GGA-PBEsol run on Cd3Pr (Fm-3m) (remark: not the ground state) finished: magnetic moment = 0.60 μ_B/atom
GGA-PBEsol run on Ga3AlN4 (P3m1), (11-20) surface, 6.3 Å film finished: E_vac − E_CBM = 3.89 eV
HSE run on ZnHg2S2Se (P3m1, #156), (11-20)-oriented surface, film thickness 6.2 Å finished: calculated electronic band gap = 2.00 eV
SCAN run on IrMoO5 (Amm2) finished: density of electronic states g(E) within roughly 0.2 eV on either side of the Fermi level = 0.237 states/eV per atom
HSE06@PBE run on ZrGeTe4 (Cmc2_1, #36), (110)-oriented surface, film thickness 11.5 Å finished: valence band maximum below the vacuum level = 4.96 eV
rev-vdW-DF2 run on WMoSe4 (P-6m2), Fe substituting for Mo, 1 in 4 finished: substitution energy E_sub = 2.25 eV
GGA-PBE run on ilmenite-type potassium metaantimonate finished: volume per atom = 16.1 Å³/atom [experiment: volume = 15.11 Å³/atom (diffraction)]
r²SCAN run on Mg2STe (P3m1, #156), neutral Te vacancy, 36 atoms per supercell, pure elements as reference finished: formation energy = 3.14 eV
GGA-PBE run on ScYN2 (P4/mmm, #123), (110)-oriented surface, film thickness 7.0 Å (remark: doubtful: the gap is so narrow that the bands may be crossed or inverted) finished: calculated electronic band gap = 0.11 eV
GGA-PBE run on magnesium orthostannate (Pbam, #55), (010)-oriented surface, film thickness 4.9 Å (remark: doubtful: it includes the strain energy of another functional's geometry) finished: γ_surf = 1.31 J m-2
GGA-PBEsol run on GaB3As4 (P-43m) finished: me* = 0.26 m_0
GGA-PBE run on Pd3Pt3Fe2 (P4mm, #99), Cu substituting for Fe (next to 8 Pd and 4 Pt), 12.5% Cu-doped finished: density of electronic states g(E) within roughly 0.4 eV on either side of the Fermi level = 1.013 states/eV per atom, spin polarisation near the Fermi level = -31.00 %, total spin magnetic moment of the cell = 30.09 μB, maximum local spin moment = 3.270 μB
GGA-PBEsol run on NiPd2Co (Pmm2, #25), (110)-oriented surface, film thickness 8.5 Å finished: density of electronic states g(E) within roughly 0.2 eV on either side of the Fermi level = 1.210 states/eV per atom, spin polarisation near the Fermi level = -72.52 %, maximum local spin moment = 1.996 μB
GFN1-xTB (tight binding) run on MoW2NbSe8 (Pmm2, #25), Te substituting for Se (next to 2 Mo and 1 W), 1/16 substitution finished: density of electronic states g(E) within roughly 0.4 eV on either side of the Fermi level = 0.312 states/eV per atom
PET-MAD-S 1.6+D3(BJ) (machine-learned potential) run on SnSi4Ge5 (I-4, #82) finished: elastic tensor component C44 = 53.36 GPa, Hill-averaged Poisson ratio = 0.258, Vickers hardness (empirical model) = 6.440 GPa
GGA-PBE run on Ag4NaBr5 (C2/m, #12), (100)-oriented surface, film thickness 6.0 Å finished: γ_surf = 0.16 J m-2
AM05 run on B2 AuLu (remark: doubtful: it includes the strain energy of another functional's geometry) finished: E_f = -0.85 eV/atom
GGA-PBE run on diaspore (HAlO2) (Pnma, #62) finished: calculated electronic band gap = 5.57 eV
LDA run on AuLi3 (Fm-3m, #225), neutral Li vacancy (next to 8 Li), cell size N_atoms = 32 finished: density of electronic states g(E) within roughly 0.4 eV on either side of the Fermi level = 0.325 states/eV per atom
GGA-PBEsol run on CoSnO2 (R-3m, #166), Sb substituting for Sn, 1/7 substitution (remark: doubtful) finished: density of electronic states g(E) within roughly 0.4 eV on either side of the Fermi level = 0.340 states/eV per atom
GGA-PBEsol run on MoW2Si6 (C2/m, #12), (100)-oriented surface, film thickness 15.6 Å finished: work function = 4.52 eV
GGA-PBEsol run on CoMnCTe (Pmn21) finished: magnetic moment = 0.56 μ_B/atom
GGA-PBEsol run on TiGe2O6 (C2, #5), (001)-oriented surface, film thickness 5.8 Å finished: valence band maximum below the vacuum level = 7.19 eV
GGA-PBE run on NiCu (P-6m2) (remark: doubtful) finished: density of electronic states g(E) within roughly 0.4 eV on either side of the Fermi level = 1.074 states/eV per atom